Simulation summary

compound; symmetry; case; method; remark; result; observed
TiP2S6; R3; -; DFT-PBEsol; -; "calculated widest gap near the Fermi level 1.211 eV; calculated gap between filled and empty levels 1.211 eV"; -
Al5P4As; Cm; -; DD-r²SCANH; -; "calculated widest gap near the Fermi level 2.499 eV; calculated gap between filled and empty levels 2.499 eV"; -
RbBr2Cl; P-1; F substituting for Cl, 1 in 6; hybrid DFT (HSE06); -; "calculated widest gap near the Fermi level 3.511 eV; calculated gap between filled and empty levels 3.511 eV"; -
Ruddlesden–Popper K₂SrTa₂O₇; -; P_O (site 1 of 3), sublattice concentration 1/14; hybrid DFT (HSE06); -; "calculated widest gap near the Fermi level 1.354 eV; calculated gap between filled and empty levels 0.000 eV"; undoped K2SrTa2O7 (I4/mmm): band gap = 3.8 eV (powder, diffuse reflectance)
trigonal CsYCdBr₆; P312; -; TPSS; -; "calculated widest gap near the Fermi level 3.643 eV; calculated gap between filled and empty levels 3.643 eV"; -
orthorhombic bismuth phosphate (BiPO₄); Cmcm; -; r²SCANh+SOC; -; "calculated widest gap near the Fermi level 4.262 eV; calculated gap between filled and empty levels 4.262 eV"; BiPO4 (P21/c): optical gap = 3.8 eV (from a Tauc plot for an indirect gap, at an unstated temperature, by diffuse reflectance, on a powder)
ordered HfPtS₁.₅Se₂.₅; -; S_Pt (q = 0) in a sheet, calculated in a cell of 36 atoms; hybrid DFT (HSE06); -; "calculated widest gap near the Fermi level 1.393 eV; calculated gap between filled and empty levels 1.393 eV"; -
monoclinic Al₂PN; Cm; C_P (site 1 of 2), sublattice concentration 1/9; mBJ; -; "calculated widest gap near the Fermi level 2.946 eV; calculated gap between filled and empty levels 0.000 eV"; -
InAlBP3; Pmn21; -; hybrid DFT (HSE06); -; "calculated widest gap near the Fermi level 1.236 eV; calculated gap between filled and empty levels 1.236 eV"; -
monoclinic Cd₂Sn₃ZnO₆; Cm; Znᵢ (q = 0), calculated in a cell of 24 atoms; HSE06+D3(BJ); -; "calculated widest gap near the Fermi level 1.578 eV; calculated gap between filled and empty levels 1.578 eV"; -
trigonal ordered ZnSe₀.₁₂₅Te₀.₈₇₅; P3m1; V_Te (q = 0) (site 1 of 7), calculated in a cell of 48 atoms; hybrid DFT (HSE06); -; "calculated widest gap near the Fermi level 1.595 eV; calculated gap between filled and empty levels 1.595 eV"; -
rhombohedral HfGe₃Si₂N₈; R3m; V_N (q = 0) (next to 2 Ge and 2 Si), calculated in a cell of 28 atoms; hybrid DFT (HSE06); -; "calculated widest gap near the Fermi level 0.522 eV; calculated gap between filled and empty levels 0.000 eV"; -
Mg4STe3; Pmn21; O substituting for S, 1 in 4; hybrid DFT (HSE06); -; "calculated widest gap near the Fermi level 2.677 eV; calculated gap between filled and empty levels 2.677 eV"; -
monoclinic ordered In₀.₅Ga₀.₅N; Pc; O_N (site 3 of 4), sublattice concentration 1/16; DFT (r2SCAN); -; "calculated widest gap near the Fermi level 0.653 eV; calculated gap between filled and empty levels 0.000 eV"; In0.5Ga0.5N (alloy, wurtzite, P63mc): band gap = 1.75 eV (film, 295 K, optical absorption)
ilmenite-type ZnTiO3; R-3; Cd substituting for Zn, 25% Cd; DFT (LDA); -; "calculated widest gap near the Fermi level 3.129 eV; calculated gap between filled and empty levels 3.129 eV"; undoped ZnTiO3 (R-3): band gap = 3.1 eV
Mg7BeC16; Immm; far pair; hybrid DFT (HSE06); -; "calculated widest gap near the Fermi level 3.584 eV; calculated gap between filled and empty levels 3.584 eV; interaction energy of the pair (negative for attraction) 1.580 eV"; -
orthorhombic LiVPO₅; -; Zn_Li, sublattice concentration 1/4; DFT-PBEsol; -; "calculated widest gap near the Fermi level 1.820 eV; calculated gap between filled and empty levels 0.000 eV"; -
orthorhombic In₆NP₅; Pmm2; Nᵢ (q = 0), calculated in a cell of 24 atoms; hybrid DFT (HSE06); -; "calculated widest gap near the Fermi level 0.373 eV; calculated gap between filled and empty levels 0.373 eV; net spin moment of the cell 1 μB; largest spin moment on one atom 0.230 μB"; -
scheelite-type ScVO4; I41/a; Ni substituting for V, 1 in 4; optB88-vdW; -; "calculated widest gap near the Fermi level 1.020 eV; calculated gap between filled and empty levels 0.055 eV"; undoped ScVO4 (I41/amd): optical gap = 3.49 eV (77 K, lowest band of the luminescence excitation spectrum)
BaMnCO3F2; P63/m; neutral Ba vacancy, 48-atom cell; DFT (r2SCAN); doubtful: the cell's symmetry or starting geometry may have kept it from a lower structure; "calculated widest gap near the Fermi level 2.894 eV; calculated gap between filled and empty levels 0.000 eV"; -
Zn3Sn2O7; Cmc21; neutral H interstitial, 48-atom cell; N12; -; "calculated widest gap near the Fermi level 1.468 eV; calculated gap between filled and empty levels 0.000 eV"; -
SrSiO3; Pm-3m; Cu substituting for Si, 1 in 8; DFT-PBEsol; doubtful: the moment doesn't fit the electron count, so bands are partly filled on this k-mesh; "calculated widest gap near the Fermi level 3.359 eV; calculated gap between filled and empty levels 0.000 eV"; -
tetragonal Ca₈AuBi₅; I4̄; Na_Ca (site 1 of 2), with 12.5% sodium; hybrid DFT (HSE06); -; "calculated widest gap near the Fermi level 0.530 eV; calculated gap between filled and empty levels 0.000 eV"; -
monoclinic ZnTiNb₂O₈; P2; -; mBEEF; -; "calculated widest gap near the Fermi level 2.984 eV; calculated gap between filled and empty levels 2.984 eV"; -